Computed values

- SrAl2ZrO6 in I-42m: AM05 (remark: doubtful: it includes the strain energy of another functional's geometry) formation energy -3.06 eV per atom
- Sn5Si7 in P3m1, -1.6% biaxial strain in the (10-10) plane: LDA calculated bandgap 0.00 eV
- SnGeSe2 in R-3m: PBEsol mass density 6.105 g/cm³, mean nearest-neighbor separation 2.841 Å, unit-cell parameter a 4.058 Å, c-axis length 19.99 Å, average nearest-neighbor distance at the 6-coordinate Se site 2.876 Å
- ScMn6Sn6 in P6/mmm: PBEsol (remark: doubtful: it includes the strain energy of another functional's geometry) formation energy -0.16 eV per atom
- CdHg3S2Te2 in Cmm2: Stillinger-Weber (force field) lowest zone-centre optic mode frequency (negative when imaginary) 50.38 cm⁻¹
- zinc-blende GaN in F-43m, +1.2% biaxial strain in the (110) plane: Tersoff (force field) cell volume per atom 11.6 Å³ per atom; vs lab value: unstrained GaN (P63mc): volume = 11.52 Å³/atom (diffraction)
- TiVO3 in R3c, -1.6% biaxial strain in the (11-20) plane: PET-OMat-S+D3(BJ) (machine-learned potential) cell volume per atom 10.5 Å³ per atom
- Sc4InN5 in R-3m: PBE electron effective mass 0.39 m_e
- Sn4Ge9Si3 in Cm, -3% biaxial strain in the (100) plane: TPSS E(ε) − E(0) 20.36 meV per atom, average of the two in-plane principal stresses (tension taken as positive) -4.459 GPa
- In3O4Cl in P4/mmm, on the lattice of Y3O4Cl: PBE (remark: doubtful) density of electronic states g(E) within roughly 0.2 eV on either side of the Fermi level 0.036 states/eV per atom
- LaYTaNbO8 in P2: PBEsol hole effective mass (harmonic mean over directions) 1.832 m_e
- GeSi3O8 in C2/m, +0.8% biaxial strain in the (001) plane: PET-OMat-S (machine-learned potential) cell volume per atom 8.5 Å³ per atom
- WZrGe2Si2 in Amm2, on the lattice of WMoGe2Si2: r2SCAN calculated bandgap 0.00 eV
- wurtzite MgTe, -1.2% biaxial strain in the (0001) plane: PBEsol E(ε) − E(0) 1.810 meV per atom, average of the two in-plane principal stresses (tension taken as positive) -0.721 GPa
- K2TaSbO6 in Fm-3m: PBE (remark: doubtful) hole effective mass (harmonic mean over directions) 1.391 m_e
- NaAg2PS4 in P-421m: LDA cell volume per atom 21.3 Å³ per atom
- PdSeS in Pca21, +0.75% biaxial strain in the (001) plane: LAK (remark: doubtful: so small a gap may close between the k-points) calculated bandgap 0.09 eV; vs lab value: unstrained PdSeS (PdS2 type): band gap = 0.65 eV
- hexagonal HfB2, -1.5% uniaxial strain along [0001]: PET-OMat-S (machine-learned potential) E(ε) − E(0) 2.728 meV per atom, applied uniaxial stress (σ > 0 for tension) -5.880 GPa
- BaSrZr2O6 in P4/mmm, +0.75% biaxial strain in the (001) plane: PBEsol E(ε) − E(0) 1.760 meV per atom, average of the two in-plane principal stresses (tension taken as positive) 2.687 GPa
- CoPd in R-3m, +2% uniaxial strain along [0001], other dimensions held: PBE density of electronic states g(E) within roughly 0.2 eV on either side of the Fermi level 1.091 states/eV per atom, ⟨vF⟩ 3.594 10⁵ m/s, spin polarization near EF -73.10 %, highest spin moment of any atom 1.983 μB; vs lab value: unstrained CoPd (phase not stated): ordered moment = 2 μB (for Co, neutron diffraction)
- ScGa3B3 in R3m: MACE-MPA-0 (machine-learned potential) lowest zone-centre optic mode frequency (negative when imaginary) -82.61 cm⁻¹
- TiSiO4 in P-6m2, -0.5% uniaxial strain along [11-20]: LDA E(ε) − E(0) 0.117 meV per atom, applied uniaxial stress (σ > 0 for tension) -0.375 GPa
- tetragonal SrRuO3 in I4/mcm, +1.2% uniaxial strain along [100]: WC magnetic moment per atom 0.31 Bohr magnetons per atom; vs lab value: unstrained SrRuO3 (perovskite): saturation moment per atom = 0.32 μB (approximate, ground state)
- Ir2GaPb in P-6m2, on the lattice of Ir2GaSb: PBE density of electronic states g(E) within roughly 0.2 eV on either side of the Fermi level 0.513 states/eV per atom, ⟨vF⟩ 3.956 10⁵ m/s
- Ca2SrP2O8 in R-3m, +3.6% uniaxial strain along [0001]: HSE06@PBE calculated bandgap 7.34 eV
- Tl3AsS3 in R3m, at 1.5 GPa: GW (G₀W₀@PBEsol) calculated bandgap 0.96 eV
- B3N2P in Imm2, +3% shear strain between [001] and [100]: GW (G₀W₀@PBE) calculated lowest direct bandgap 1.764 eV
- IrPd2Au3 in C2/m, -2.4% biaxial strain in the (100) plane: PBEsol cell volume per atom 15.6 Å³ per atom
- WSeTe, 2D sheet, -1.2% biaxial strain in its plane: PBEsol CBM depth below vacuum 3.47 eV
- HfPtS4 in P2/m, -1.5% biaxial strain in the (100) plane: MS2 calculated lowest direct bandgap 1.248 eV
- L12 ScAl3: PBE unit-cell parameter a 4.105 Å, mass density 3.022 g/cm³, mean nearest-neighbor separation 2.903 Å; vs lab value: a = 4.1 Å (Cu3Au type), density = 3.032 g/cm³ (X-ray density)
- Mn5Ga3Pb2 in Cmcm: PBE magnetic moment per atom 1.39 Bohr magnetons per atom